Computed values

zinc blende GaP [F-43m] by r2SCAN => calculated Eg 1.87 eV; vs lab value: band gap = 2.35 eV (sphalerite, 298 K)
GeSiO4 [P21], (001) surface, 7.0 Å film by PBEsol => calculated Eg 2.94 eV
Cs3RbLi2In2Cl12 [R3m] by HSE06@PBE => calculated Eg 4.74 eV
CdAs2O6 [P-31m] by PBEsol => calculated Eg 1.99 eV
SiSe2 [I-42d] by HSE06@PBE => calculated Eg 3.36 eV; vs lab value: SiSe2 (phase not stated): band gap = 2.4 eV
Si4SSe7 [C2] by HSE06 => calculated Eg 3.44 eV
Ge2Sb2Te5 [Cm], (010) face, film 6.0 angstroms in thickness by HSE06 => calculated Eg 0.69 eV; vs lab value: bulk Ge2Sb2Te5 (amorphous): optical gap = 0.7 eV (optical absorption)
AlB2-type ThAl2, (11-20) face, film 4.4 angstroms in thickness by BLYP => calculated Eg 0.00 eV
Si2AsP, nanosheet by PBE+D3(BJ) => calculated Eg 1.78 eV
W2MoGeSi5 [Cm], (010) surface, 9.2 Å film by WC => calculated Eg 0.00 eV
WTeS [C2/m], nanosheet, 1 ML by rev-vdW-DF2 => calculated Eg 1.33 eV
Sb2Se3 [Pnma] by PBE+D3 => calculated Eg 0.74 eV; vs lab value: band gap = 1.2 eV (300 K)
Hg3AsSe4I [P63mc], nanosheet, N = 2 layers by HSE06@PBE => calculated Eg 2.05 eV; vs lab value: Hg3AsSe4I (P63mc): optical gap = 2.13 eV (taken as an indirect gap, at an unstated temperature, from a Tauc plot of absorption, on a single crystal)
Ru4Cu3Al3 [C2/m], (100) face, film 21.8 angstroms in thickness by LDA => calculated Eg 0.00 eV
V2HfTa2C5 [Immm], (010) face, film 4.4 angstroms in thickness by PBE => calculated Eg 0.00 eV
M'-YTaO4 [P2/c] by PBEsol => calculated Eg 3.97 eV; vs lab value: optical gap = 5.1 eV (at an unstated temperature, from absorption and luminescence, on a powder)